First-principles data

gamma-Li3AsO4 [Pnma], +0.75% biaxial strain in the (001) plane / DFT (PBE) / energy relative to the unstrained structure 0.354 meV/atom / average in-plane stress (σ_xx + σ_yy)/2 (tensile > 0) 0.984 GPa
Hf3W3Ti2C4 [P3m1] / DFT (PBEsol) / average DOS within approximately ±0.4 eV of the Fermi level 0.729 states/eV per atom
antifluorite lithia, +2.4% biaxial strain in the (001) plane / GW (G₀W₀@PBE) / calculated E_g^dir 7.206 eV
erniggliite (Tl2As2SnS6), +1.5% uniaxial strain along [0001] / DFT (PBE) / mean atomic volume 27.3 A^3/atom [experiment: unstrained Tl2As2SnS6 (P-3): volume 25.17 Å³/atom (diffraction)]
Cu2Cd [P63/mmc] / DFT (PBEsol) / unit-cell parameter a 4.969 Å / c lattice constant 15.86 Å / ρ 9.383 g cm⁻³ / average nearest-neighbor distance ⟨d_NN⟩ 2.585 Å / minimum distance from Cu to its nearest neighbors 2.448 Å / longest center-to-vertex distance in the Cu coordination polyhedron 2.899 Å [experiment: a = 5.011, c = 16.21 Å (MgNi2 type (C36))]
CdZnO2 [Cm, No. 8], -4.5% biaxial strain in the (001) plane / DFT (r2SCAN) / longest center-to-vertex distance in the O coordination polyhedron 2.209 Å / ε_zz (z normal to the (001) plane) 5.390 %
SnGe2SiO8 [P2/m, No. 10] / RPBE / hole effective mass m_h* harmonically averaged over directions 1.460 m₀
CuAuGa2Se4 [I-4] / SevenNet-l3i5 (machine-learned potential) / lowest zone-centre optic mode frequency (negative when imaginary) 17.59 cm-1